With r2SCAN meta-GGA, we obtain for Bi2Na2SO3 (No. 44) a density of 5.604 g/cm³, a mean distance to the nearest neighbour of 2.330 Å, a lattice constant a of 4.668 Å, a lattice constant b of 4.736 Å, a lattice constant c of 14.58 Å and a mean distance from S to its 6 nearest neighbours of 3.014 Å. With DFT (PBE), we obtain for SnSi3SSe7 (No. 1) an energy of formation of -0.42 eV per atom. Calculations on an anti-rutile Ti2N(100) slab (9.8 Å thick) with DFT (PBE) yield a work function of 2.99 eV. With HSE06@PBE, we obtain for a Ta2MgO6(001) slab (No. 136) (13.9 Å thick) an ionization potential of 8.80 eV. With r2SCAN meta-GGA, we obtain for Pb3Ba (No. 166) a density of states within about 0.4 eV of the Fermi level of 0.453 states/eV per atom. With DFT (PBE), we obtain for the (010) surface of Hf3ZrO8 (Immm) (3.4 Å film) a surface energy of 1.97 J/m². With DFT (PBEsol), we obtain for Al replacing Ge (site 1 of 9) in ordered Ge0.75Si0.25 (No. 1) (1 out of 27) a substitution energy of 0.45 eV. Calculations on GaIn5As6 (No. 8) with DFT-LDA (remark: doubtful: it includes the strain energy of another functional's geometry) yield an energy of formation of -0.23 eV per atom. With r2SCAN meta-GGA, we obtain for a neutral Hg monovacancy in CsCl-type HgLi (No. 221) (supercell of 32 atoms) a mean outward shift of the defect site's first shell of neighbours of -0.032 Å and a largest shift of a host atom of 0.066 Å. Calculations on Co replacing Ni in NiTiSi4 (No. 166) (1 out of 4) with DFT (PBE) yield a density of states within about 0.4 eV of the Fermi level of 0.313 states/eV per atom. Calculations on an AlIn2As2Sb(100) slab (No. 44) (8.7 Å thick) with HSE06+D3(BJ) yield an electron affinity of 3.64 eV. With DFT (PBEsol), we obtain for a neutral O vacancy (site 1 of 6) in GaAl3O6 (Cm) (30-atom cell, from the pure elements) a defect formation energy of 6.56 eV. Calculations on ilmenite-type TiMnO3 with DFT (PBEsol) (remark: not the ground state) yield a volume of 10.5 Å³ per atom. When it is measured, the volume is 10.89 Å³/atom (diffraction). Calculations on the (11-20) surface of InGaAsBi (R3m) (13.2 Å film) with DFT-LDA yield an electron affinity of 4.38 eV. With DFT-LDA, we obtain for the (110) surface of TaNbC2 (P4/mmm) (4.5 Å film) (remark: doubtful: it includes the strain energy of another functional's geometry) a surface energy of 2.10 J/m². With DFT (PBE), we obtain for GaInN2 (R-3m) a lattice constant a of 3.172 Å and a lattice constant c of 15.61 Å. Calculations on GaAl2Tl3Se5Te (No. 8) with PBE+D3(BJ) yield a mean electron mass of 0.09 electron masses. With PBEsol+D3, we obtain for an ordered Ba0.5Sr0.5Cl2(101) slab (No. 123) (4.1 Å thick) a surface energy of 0.33 J/m². With SevenNet-l3i5 (machine-learned potential), we obtain for the (010) surface of TaNbW2Mo2 (Amm2) (6.8 Å film) a surface energy of 2.40 J/m². With DFT (PBE), we obtain for neutral Nb on the Al site (next to 8 Al, 3 Nb and 1 Ta) in ordered Ta0.5Nb0.5Al3 (No. 12) (supercell of 24 atoms) a density of states within about 0.4 eV of the Fermi level of 0.324 states/eV per atom. With DFT (PBEsol), we obtain for Y3ScCu4 (Im-3m) a density of states within about 0.4 eV of the Fermi level of 0.736 states/eV per atom, a shear modulus (Hill average) of 37.39 GPa, a Young's modulus (Hill average) of 97.35 GPa, a highest zone-centre vibration of the computed cell of 177.2 cm⁻¹, a Poisson's ratio (Hill average) of 0.302 and a longitudinal speed of sound in a polycrystal of 4.640 km/s. With DFT (PBE), we obtain for L12 Au3Ag a volume of 17.8 Å³ per atom. With PW91, we obtain for SnGeSb2Te2Se3 (No. 8) (remark: doubtful: it includes the strain energy of another functional's geometry) an energy of formation of -0.20 eV per atom. With MACE-MPA-0 (machine-learned potential), we obtain for brookite TiO2 a volume of 11.1 Å³ per atom. Measurements on it find a volume of 10.72 Å³/atom (diffraction).